Compound & Symmetry & Functional & Remark & Result & lab value \\
\hline
orthorhombic Ti$_{2}$Cd & Fmmm, No. 69 & r²SCAN+SOC & - & mean atomic volume 18.2 Å^3/atom & Ti2Cd (I4/mmm): volume 18.36 Å³/atom (diffraction) \\
Tl2PdHgI6 & C2/m & PBEsol & doubtful & orientationally averaged electronic relative permittivity ε$_{r}$,∞ 7.823; n$_{∞}$ (orientational average) 2.797 & - \\